Computed values

NiAs-type AlAs (P6_3/mmc, no. 194) by LDA (remark: doubtful: it includes the strain energy of another functional's geometry) → E − EZB 183.9 meV per atom
InGa2S2Se (Cm, no. 8) by rVV10 → calculated energy gap 0.8 eV
Cu3TaS4 (P-43m, no. 215) by PBEsol → mean atomic volume 18 A^3/atom
Al2Zr2Zn (I4/mmm, no. 139) by r²SCAN → heat of formation -0.3 eV per atom
AgCdCl3 (C2/m, no. 12) by DD-RSH-CAM → calculated energy gap 5.0 eV
CoF3 (R-3c, no. 167) by MACE-MPA-0 (machine-learned potential) → mean atomic volume 13 A^3/atom; vs expt.: volume = 12.09 Å³/atom (diffraction)
ferroelectric LiNbO3 (R3c, no. 161), +1% biaxial strain in the (0001) plane by HSE06 → calculated energy gap 5.0 eV; vs expt.: unstrained LiNbO3 (trigonal, R3c): band gap = 4.0 eV
Ti6O (P-31m, no. 162), +1.2% uniaxial strain along [0001] by GFN1-xTB (tight binding) → mean atomic volume 16 A^3/atom; vs expt.: unstrained Ti6O (P-31m): volume = 15.43 Å³/atom (diffraction)
Sr2CaO3 (P-3m1, no. 164), +0.5% biaxial strain in the (0001) plane by r²SCAN → mean atomic volume 16 A^3/atom
Mg3HgSe2Te2 (P3m1, no. 156) by PBEsol → mean atomic volume 30 A^3/atom
Li2CdIn (F-43m, no. 216), on the lattice of Li2IrIn by r²SCAN → e-ph coupling constant 0.269, electron mean free path at room temperature 23.43 nm
TiZrPtSe6 (P312, no. 149) by PBEsol → calculated minimum vertical band gap 0.596 eV
Ba3Au2Cd2As4 (P-3m1, no. 164), on the lattice of Ba3Au2Zn2As4 by HSE06 → calculated energy gap 0.0 eV
CdGaPSe (R3m, no. 160) by WC (remark: doubtful: it includes the strain energy of another functional's geometry) → heat of formation -0.4 eV per atom
In5GaAl2O12 (P1, no. 1) by r²SCAN → average electron effective mass 0.25 m₀
MgY2S3 (P-3m1) by SCAN → calculated energy gap 0.0 eV
TiNbAs (P4/nmm, no. 129) by r²SCAN → density of electronic states g(E) within roughly 0.2 eV on either side of the Fermi level 0.631 states/eV per atom, direction-averaged Drude plasma frequency 3.965 eV, ab-plane unscreened plasma frequency 4.372 eV, c-axis Drude plasma frequency 2.988 eV, ⟨ρλ⟩ (orientational average) 14.13 10⁻¹⁶ Ω m², bulk resistivity × MFP, basal plane 12.54 10⁻¹⁶ Ω m²
MgTe (R-3m, no. 166), +1% biaxial strain in the (0001) plane by DD-r2SCANH → calculated minimum vertical band gap 3.489 eV; vs expt.: unstrained MgTe (F-43m): band gap = 3.6 eV
NaRa2O6Br (Fm-3m, no. 225), on the lattice of NaRa2O6I by PBEsol (remark: doubtful) → static k value 15
Mg3Sn3Zn2O8 (P4mm, no. 99) by r²SCAN → mean atomic volume 13 A^3/atom
La3Mg2Ga (P-3m1), on the lattice of La3In2Ga by mBEEF → density of electronic states g(E) within roughly 0.2 eV on either side of the Fermi level 0.955 states/eV per atom
La2Pd2O5 (P4_2/m, no. 84) by PBEsol → heat of formation -2.2 eV per atom
Y3Pt2NiGa3 (P-62m) by PBEsol (remark: without LO-TO splitting) → ω_max(Γ) 209 cm^-1
Pt2CuAs (Fm-3m) by HSE06 (remark: without LO-TO splitting) → ω_max(Γ) 177 cm^-1
Ba2OTe (P4/nmm, no. 129) by r²SCAN → compression modulus 38 GPa
Ta4NbMo (Amm2, no. 38) by MACE-MPA-0 (machine-learned potential) → heat of formation -0.1 eV per atom
CuAlSSe (Cc) by r²SCAN → heat of formation -0.9 eV per atom
SbTe (I4/mmm, no. 139) by HSE06 → mean atomic volume 31 A^3/atom
RhCuAs (F-43m, no. 216) by PET-OMat-S (machine-learned potential) (remark: without LO-TO splitting) → ω_max(Γ) 222 cm^-1
L12 MnNi3 (Pm-3m) by TPSS → density of electronic states g(E) within roughly 0.2 eV on either side of the Fermi level 0.837 states/eV per atom, average Fermi velocity 3.049 10⁵ m/s, spin polarization P close to the Fermi level 3.71 %, maximum spin magnetic moment on a single atom 3.332 μ_B; vs expt.: ordered moment = 3.18 μB (Cu3Au type, ordered, for Mn, 298 K, neutron diffraction)
Al3B2As5 (Imm2, no. 44) by HSE06 → calculated energy gap 1.4 eV
Sc2VZnN (P4/mmm, no. 123) by PBEsol → lowest q = 0 optical phonon frequency ν_opt (minus sign if imaginary) 121.0 cm^-1